First-principles data

| compound | space group | system | lab value | theory | result |
|---|---|---|---|---|---|
| alpha-NiMoO4 | - | (001) plane strained biaxially by +0.8% | unstrained NiMoO4 (C2/m): ordered moment 1.62 μB (for Ni, 1.5 K, neutron powder diffraction) | PBEsol | largest spin moment on one atom 1.521 μB; energy relative to the unstrained cell 1.040 meV/atom; mean in-plane stress, positive in tension 1.747 GPa |
| BaLaMn2S5 | P4/mmm | - | - | HSE06 | largest spin moment on one atom 4.167 μB |